{"formula": "CoB", "sg": "#194", "xc": "r2SCAN", "volume [Å³ per atom]": 8, "experimental value": "CoB (Pnma): volume 7.86 Å³/atom (diffraction)"}
{"formula": "SnHg3ZnS5", "sg": "R3m", "xc": "HSE06", "volume [Å³ per atom]": 26}